formula & space group & case & functional & remark & result & experiment \\
\hline
Ga2BSb3 & Imm2 & - & DFT-HSE06 & - & theoretical smallest valence-to-conduction band gap at the same k-point 0.844 eV & - \\
Y$_{3}$Tl$_{3}$S$_{3}$TeSe$_{2}$ & Cm, No. 8 & - & DFT-PBEsol & - & cell volume per atom 27 Å^3/atom & - \\
Al$_{2}$S$_{2}$Se & Imm2, No. 44 & - & PET-OMAD-S+D3(BJ) (machine-learned potential) & - & ΔE$_{f}$ -1.0 eV atom⁻¹ & - \\
KBrF$_{6}$ & R$\bar{3}$m, No. 166 & - & DFT-PBEsol & without LO-TO splitting & highest-frequency Γ mode without LO–TO splitting 559 cm⁻¹ & KBrF6 (R-3): highest zone-centre phonon 566 cm⁻¹ (powder, Raman spectroscopy at room temperature) \\
Pd$_{7}$Zn intermetallic & Fm$\bar{3}$m, No. 225 & using the Au$_{7}$Zn cell parameters & DFT-HSE06 & - & theoretical bandgap energy 0.0 eV & - \\
YSc$_{2}$In$_{2}$N$_{5}$ (yttrium scandium indium nitride) & Imm2, No. 44 & - & DFT-PBEsol & doubtful & harmonic average of the effective mass of holes over crystal directions 0.458 mₑ & - \\
LiGaS$_{2}$ (lithium gallium sulfide) & I$\bar{4}$2d, No. 122 & - & HSE06+BSE & - & refractive index at 589 nm including excitonic effects 2.419 & - \\
AgCu2AuSn2 & I4mm & +5.4% shear strain between [110] and [001] & DFT-HSE06 & - & theoretical bandgap energy 0.0 eV & - \\
SrMnSn intermetallic & P4/nmm, No. 129 & using the BaMnSn cell parameters & HISS & - & net spin moment 0.0 μB/atom & - \\
TlIn3H4S4 & P1 & - & r2SCAN+D3(BJ) & - & relative permittivity ε$_{r}$ (electronic contribution, averaged over directions) 4.800; static refractive index n(0) averaged over directions 2.191 & - \\
Ge$_{5}$C & P2$_{1}$, No. 4 & uniaxial strain ∥ [010]: +4.5% & DFT-HSE06 & - & cell volume per atom 17 Å^3/atom & - \\
Y$_{2}$Ag$_{2}$Te (yttrium silver telluride) & P$\bar{6}$m2, No. 187 & using the Y$_{2}$Cu$_{2}$Te cell parameters & HSEsol & without LO-TO splitting & highest-frequency Γ mode without LO–TO splitting 328 cm⁻¹ & - \\
MgInZr8Cu2 & I4/mmm & - & HISS & - & density of states within about 0.4 eV of the Fermi energy 0.562 states/eV per atom & - \\
Ca$_{3}$SnF$_{2}$ (calcium tin fluoride) & Cmcm, No. 63 & ε$_{biax}$ = +1.6% in the (001) plane, all other strains zero & DFT-HSE06 & - & theoretical smallest valence-to-conduction band gap at the same k-point 1.500 eV & - \\
ordered W$_{0.5}$Mo$_{0.5}$Ru & Pmmm, No. 47 & - & HISS & without LO-TO splitting & highest-frequency Γ mode without LO–TO splitting 234 cm⁻¹ & - \\
Ge$_{3}$Sc$_{2}$Se$_{2}$Te$_{4}$ & R3m, No. 160 & - & r2SCAN+rVV10 & without LO-TO splitting & highest-frequency Γ mode without LO–TO splitting 267 cm⁻¹ & - \\